Computed values

Pb substituting for P in Mg2PN3 (Cmc21) (1 in 8) was studied in PBEsol+D3(BJ), where its theoretical largest energy gap near the Fermi level equals 2.719 eV and its theoretical HOMO-LUMO gap equals 0.000 eV. When undoped Mg2PN3 (Cmc21) is measured, the band gap is 5.3 eV (powder, N K-edge X-ray emission and absorption spectroscopy).
Within DD-RSH-CAM, YMnGeO$_5$ (P$\bar{1}$) is found to have a theoretical largest energy gap near the Fermi level of 5.237 eV, a theoretical HOMO-LUMO gap of 5.237 eV and a largest single-site spin moment (m$_{max}$) of 3.561 μB.
A neutral O vacancy (site 2 of 3) in Sr3La4O9 (R3) (32-atom cell) was studied in B3LYP, where its theoretical largest energy gap near the Fermi level equals 2.639 eV and its theoretical HOMO-LUMO gap equals 1.336 eV.
Within AM05, Ge$_\text{O}$ in delafossite ScCuO$_2$ (R$\bar{3}$m) (1/14 substitution) is found to have a theoretical largest energy gap near the Fermi level of 1.034 eV and a theoretical HOMO-LUMO gap of 0.000 eV. When undoped ScCuO2 (3-layer polytype, R-3m) is measured, the optical gap is 3.88 eV (powder, UV-vis absorption spectra).
Within r2SCAN meta-GGA, Pb substituting for Sc (site 4 of 4) in YSc4AlN6 (Pm) (1 in 16) is found to have a theoretical largest energy gap near the Fermi level of 0.925 eV and a theoretical HOMO-LUMO gap of 0.000 eV.
Within r²SCAN+D3(BJ)-ATM, neutral V$_\text{Se}$ (site 3 of 6) in HgZn$_5$Se$_6$ (P1) (24-atom simulation cell) is found to have a theoretical largest energy gap near the Fermi level of 1.261 eV and a theoretical HOMO-LUMO gap of 1.261 eV.
Na$_2$PdH$_4$ (I4/mmm) was studied in MS0, where its theoretical largest energy gap near the Fermi level equals 2.516 eV and its theoretical HOMO-LUMO gap equals 2.516 eV.
Lu substituting for Ba (6-fold site) in Ba3MoO6 (C2/m) (1 in 12) was studied in HSE06 hybrid DFT, where its theoretical largest energy gap near the Fermi level equals 2.553 eV, its theoretical HOMO-LUMO gap equals 0.026 eV, its M$_{tot}$ per cell equals 1 μB and its largest single-site spin moment (m$_{max}$) equals 0.309 μB.
P$_\text{Se}$ (3-fold site) in Bi$_2$Se$_3$O$_{10}$ (C2/c) (1/6 substitution) was studied in DD-RSH-CAM, where its theoretical largest energy gap near the Fermi level equals 3.752 eV, its theoretical HOMO-LUMO gap equals 3.752 eV, its M$_{tot}$ per cell equals 1 μB and its largest single-site spin moment (m$_{max}$) equals 0.199 μB.
Within r2SCAN meta-GGA, Ge$_\text{C}$ in K$_2$PtC$_6$N$_6$ (P$\bar{3}$1m) (1/18 substitution) is found to have a theoretical largest energy gap near the Fermi level of 3.289 eV and a theoretical HOMO-LUMO gap of 3.289 eV.
Within GW (G0W0 from r²SCAN), neutral V$_\text{O}$ (site 4 of 5) in Sc$_2$AlNbO$_7$ (Cm) (33-atom simulation cell) (remark: doubtful) is found to have a theoretical largest energy gap near the Fermi level of 3.612 eV.
Within HSE06 hybrid DFT, Ga$_\text{Hg}$ (site 1 of 4) in CdHg$_4$Zn$_3$Te$_8$ (Cm) (1/12 substitution) is found to have a theoretical largest energy gap near the Fermi level of 0.203 eV and a theoretical HOMO-LUMO gap of 0.000 eV.
Within DD-r²SCANH, neutral V$_\text{N}$ (3-fold site) in HPN$_2$ (P2$_1$2$_1$2$_1$) (32-atom simulation cell) (remark: doubtful) is found to have a theoretical largest energy gap near the Fermi level of 3.768 eV.
CsScHgF$_6$ (P312) was studied in DD-r²SCANH, where its theoretical largest energy gap near the Fermi level equals 8.863 eV and its theoretical HOMO-LUMO gap equals 8.863 eV.
Within HSE06 hybrid DFT, Ga$_3$AlBAs$_5$ (Imm2) is found to have a theoretical largest energy gap near the Fermi level of 1.249 eV and a theoretical HOMO-LUMO gap of 1.249 eV.
Hg substituting for Cd in CdZn2Te3 (Cc) (1 in 6) was studied in M08-HX, where its theoretical largest energy gap near the Fermi level equals 4.480 eV and its theoretical HOMO-LUMO gap equals 4.480 eV.